Calculated properties

According to RS-DDH, monoclinic CuKH2 (space group C2/m, #12) (+3% uniaxial strain along [001], other dimensions held) has a calculated E_g of 2.91 eV.

At the optB88-vdW level, rhombohedral HfSH2 (space group R-3m, #166) shows a calculated E_g of 1.09 eV.

At the LDA (VWN) level, CsLi2Sb (space group Pmmn) shows a calculated E_g of 0.67 eV.

At the HSEsol level, Sb4SeTe5 (space group C2/m) shows a calculated E_g of 0.25 eV.

At the DD-RSH-CAM level, BeCd2O3 (space group Imm2) (-2.4% biaxial strain in the (001) plane) shows a calculated E_g of 2.91 eV.

At the hybrid DFT (HSE06) level, monoclinic Cd2Pb2S3Te (space group Cm, #8) (-0.8% uniaxial strain along [010]) shows a calculated E_g of 1.23 eV.

At the HSE06+D3 level, trigonal W2HfO8 (space group P-3m1, #164) (-1.6% biaxial strain in the (0001) plane) shows a calculated E_g of 5.22 eV.

In the lab, unstrained MoN (P63mc) shows a band gap of 0 eV (a metal, no gap). According to DFT (r2SCAN), MoN (space group P63/mmc) (-2.4% biaxial strain in the (11-20) plane) has a calculated E_g of 0.00 eV.

At the hybrid DFT (HSE06) level, rhombohedral HfMgN2 (space group R-3m, #166) (-1.5% uniaxial strain along [0001], other dimensions held) shows a calculated E_g of 1.84 eV.

According to hybrid DFT (HSE06), rhombohedral AlGa3Zn2O8 (space group R-3m, #166) (+3% biaxial strain in the (0001) plane) has a calculated E_g of 4.29 eV.

According to revTPSS, Y2PdAg (space group P4/mmm) has a calculated E_g of 0.00 eV.

According to DFT (PBEsol), monoclinic ordered Ga0.4Al0.6As (space group Cm, #8) (-2.4% uniaxial strain along [100], other dimensions held) has a calculated E_g of 1.15 eV.

According to DFT (LDA), KLaTe2 (space group R-3m) has a calculated E_g of 1.52 eV.

At the HISS level, cubic Mn7Pd (space group Fm-3m, #225) shows a calculated E_g of 0.00 eV.

At the r2SCAN+rVV10 level, monoclinic Na2H2ClF3 (space group Pm, #6) (+3% biaxial strain in the (001) plane) shows a calculated E_g of 5.38 eV.

Experimentally, unstrained SiTe (amorphous) has an optical gap of 1.24 eV (mobility edge to mobility edge transition, pump-probe reflectivity). According to MN12-SX, orthorhombic SiTe (space group Cmc2_1, #36) (-2% biaxial strain in the (010) plane) has a calculated E_g of 1.10 eV.

At the hybrid DFT (HSE06) level, rhombohedral PdCu2Ir2 (space group R-3m, #166) shows a calculated E_g of 0.00 eV.

At the HSE06+D3(BJ) level, trigonal SnTiZrS6 (space group P3m1, #156) shows a calculated E_g of 1.08 eV.

At the hybrid DFT (HSE06) level, trigonal In5GaP4Bi2 (space group P3m1, #156) shows a calculated E_g of 0.00 eV.

At the rVV10 level, B19 VPt (space group Pmma) (+3% uniaxial strain along [001]) shows a calculated E_g of 0.00 eV.

At the SOGGA level, tetragonal Ag2Au2La (space group I4/mmm, #139) shows a calculated E_g of 0.00 eV.

At the hybrid DFT (HSE06) level, Ag3ScIn2Te6 (space group C2) shows a calculated E_g of 1.30 eV.

At the hybrid DFT (HSE06) level, orthorhombic AuPdCa (space group Imma, #74) shows a calculated E_g of 0.00 eV.

At the DFT (LDA) level, monoclinic Ga4Ni4SiGe (space group C2/m, #12) shows a calculated E_g of 0.00 eV.

According to TPSSh, hexagonal ZnPbSSe (space group P6_3mc, #186) (at 2 GPa) has a calculated E_g of 0.98 eV.

According to r2SCAN+rVV10, tetragonal Sn2PdSrSi (space group I4mm, #107) has a calculated E_g of 0.00 eV.

Experiment gives unstrained CuSbS2 (Pnma) a band gap of 1.4 eV (powder, diffuse reflectance). At the RS-DDH level, chalcostibite CuSbS2 (space group Pnma, #62) (-2.4% uniaxial strain along [010]) shows a calculated E_g of 1.54 eV.

At the GW (G0W0@r2SCAN) level, rhombohedral HgZnSi2O6 (space group R3, #146) shows a calculated E_g of 3.88 eV.

According to HISS+SOC, InTaSe4 (space group P2/c) (remark: doubtful) has a calculated E_g of 0.43 eV.

As measured, Zn0.6Mg0.4O (alloy, wurtzite, P63mc) has an optical gap of 4.35 eV (film, 298 K, approximate, excitonic absorption edge, barrier layers, optical transmittance). At the LAK level, Mg2Zn3O5 (space group I4/mmm) shows a calculated E_g of 2.58 eV.

In the lab, Al3Nb (tI8 (Al3Ti type), I4/mmm) shows a band gap of 0 eV (a metal, no gap). According to BEEF-vdW, rhombohedral Al3Nb (space group R-3m, #166) has a calculated E_g of 0.00 eV.

At the DFT (LDA) level, InGa3Al3P7 (space group R3m) (on the lattice of InGa3Al3As7) shows a calculated E_g of 0.50 eV.